DFT results

Compound & Space group & System & measured & Functional & Remark & Result \\
\hline
BaSi$_{2}$ & P6/mmm & -2% biaxial strain in the (11-20) plane & - & SevenNet-0 (machine-learned potential) & - & lowest optical phonon at the zone centre (negative if imaginary) 11.87 cm⁻¹ \\
ScZnIn$_{2}$ & P4/mmm & - & - & DFT-PBEsol & without LO-TO splitting & top optical phonon 235 cm-1 \\
KBaSb & P6$_{3}$/mmc & - & - & DFT-PBEsol & doubtful: the gap is so narrow that the bands may be inverted & mean electron mass 0.27 m_e \\
Nb2CSb MAX phase & P63/mmc & - & - & DFT (r2SCAN) & without LO-TO splitting & top optical phonon 586 cm-1 \\
GaAl$_{2}$N$_{3}$ & I$\bar{4}$m2 & +2.4% uniaxial strain along [100], other dimensions held & GaAl2N3 (alloy, P63mc): band gap 4.87 eV (film, optical transmittance and reflectance) & DFT-PBEsol & - & calculated band gap 2.89 eV \\
CaTi2Pt2 & I4/mmm & on the lattice of CaZr2Pt2 & - & PET-OMat-S (machine-learned potential) & - & lowest optical phonon at the zone centre (negative if imaginary) 92.98 cm⁻¹ \\
AuIn$_{2}$ & Fm$\bar{3}$m & +1.5% uniaxial strain along [110] & unstrained AuIn2 (Fm-3m): volume 22.91 Å³/atom (diffraction) & CHGNet 0.3.0 (machine-learned potential) & - & volume 25.0 Å³/atom \\
ScBiO$_{4}$ & C2/c & on the lattice of YBiO4 & - & mBEEF & - & calculated band gap 1.03 eV \\
Sr$_{3}$Ag$_{2}$Zn & P2/m & - & - & r2SCAN+D3(BJ) & - & calculated band gap 0.00 eV \\
ZnHfSiO5 & C2/c & - & - & DFT (r2SCAN) & - & mean electron mass 0.50 m_e \\
Pt$_{8}$Pd$_{2}$ZnHg & I4/mmm & - & - & DFT (r2SCAN) & - & density 18.31 g/cm³; mean distance to the nearest neighbour 2.779 Å; lattice constant a 3.961 Å; lattice constant c 23.58 Å; mean distance from the Pd site to its 12 nearest neighbours 2.774 Å \\
AuIn$_{2}$Ga & R3m & - & - & MS-PBEl & - & volume 23.3 Å³/atom \\
ordered K$_{0.75}$Rb$_{0.25}$F$_{2}$ & Immm & - & - & DFT-PBEsol & doubtful: the average over energy may be far from the value at the Fermi level itself, and can even change the other way & density of states within about 0.4 eV of the Fermi level 0.892 states/eV per atom \\
ordered Hf$_{0.5}$Ti$_{0.5}$Li & P4mm & - & - & DFT (r2SCAN) & - & resistivity times mean free path, ρλ (in the basal plane) 18.67 10⁻¹⁶ Ω m²; resistivity times mean free path, ρλ (along c) 15.43 10⁻¹⁶ Ω m² \\
TiVMo$_{6}$ & P4/mmm & - & - & r2SCAN+SOC & - & density of states within about 0.2 eV of the Fermi level 0.559 states/eV per atom \\
Cu$_{3}$O & P6$_{3}$22 & on the lattice of Cu3N & - & DFT (r2SCAN) & - & calculated band gap 0.00 eV \\
Be$_{2}$Cd$_{2}$HgS$_{5}$ & R3m & - & - & TASK & - & calculated smallest direct gap 1.822 eV \\
Mg$_{2}$AlIn$_{3}$O$_{8}$ & R$\bar{3}$m & - & - & MACE-MPA-0 (machine-learned potential) & - & volume 12.3 Å³/atom \\
ordered MgS$_{0.5}$Te$_{0.5}$ & R3m & +4.5% biaxial strain in the (0001) plane, other dimensions held & - & PET-MAD-S 1.6 (machine-learned potential) & - & energy relative to the unstrained cell 33.07 meV/atom; mean in-plane stress, positive in tension 3.807 GPa \\
LaAgSi & I4$_{1}$md & -1.2% biaxial strain in the (001) plane & - & DFT (r2SCAN) & without LO-TO splitting & top optical phonon 295 cm-1 \\
MgPt$_{2}$Si$_{2}$ & C2/m & - & - & DFT-PBEsol & - & bulk modulus 147 GPa \\
ordered GeS$_{0.25}$Te$_{0.75}$ & R$\bar{3}$m & - & - & DFT (LDA) & - & bulk modulus 61 GPa \\
InGaZnO$_{4}$ & R3m & -2% uniaxial strain along [0001] & - & DFT (r2SCAN) & - & mean transverse strain 0.664 % \\
Ni$_{2}$AgGe & P4/mmm & - & - & DFT-PBEsol & - & calculated band gap 0.00 eV \\